Simulation summary

NbMoB2 (#26) by r²SCAN → V/N 10.8 Å³ per atom
CoRh6Pt2 (#12) by r²SCAN → V/N 13.9 Å³ per atom
Tl4NpS4 (#12) by r²SCAN+rVV10 → V/N 27.6 Å³ per atom
V6WFe (Amm2) by r²SCAN → V/N 13.3 Å³ per atom
C13H12BrN3O4 (#9) by r²SCAN+rVV10 → V/N 10.2 Å³ per atom
Sc3PtGe3 (#12) by r²SCAN → V/N 18.5 Å³ per atom
MgCo2B6 (#71) by r²SCAN → V/N 8.3 Å³ per atom
Ba6Lu2Mo3O18 (#166) by r²SCAN → V/N 14.5 Å³ per atom
C6H10CdN4O8S2 (P21/c) by r²SCAN+rVV10 → V/N 10.2 Å³ per atom [expt.: volume = 10.65 Å³/atom (298 K, diffraction)]
ThCr2Si2-type TlCo2Se2 (#139) by r²SCAN → V/N 21.0 Å³ per atom [expt.: volume = 19.73 Å³/atom (diffraction)]
InZr2Te4 (#10) by r²SCAN+rVV10 → V/N 33.0 Å³ per atom
C6H10NNaO9S (#2) by r²SCAN+rVV10 → V/N 9.2 Å³ per atom [expt.: volume = 9.87 Å³/atom (296 K, diffraction)]
Ba3AsP (#65) by r²SCAN+rVV10 → V/N 38.3 Å³ per atom
NaTl2Sc3F12 (#166) by r²SCAN → V/N 17.4 Å³ per atom
Sr2ZnTaO6 (P21/c) by r²SCAN → V/N 12.6 Å³ per atom
Ca2MgIr3Ga4 (#115) by r²SCAN → V/N 18.7 Å³ per atom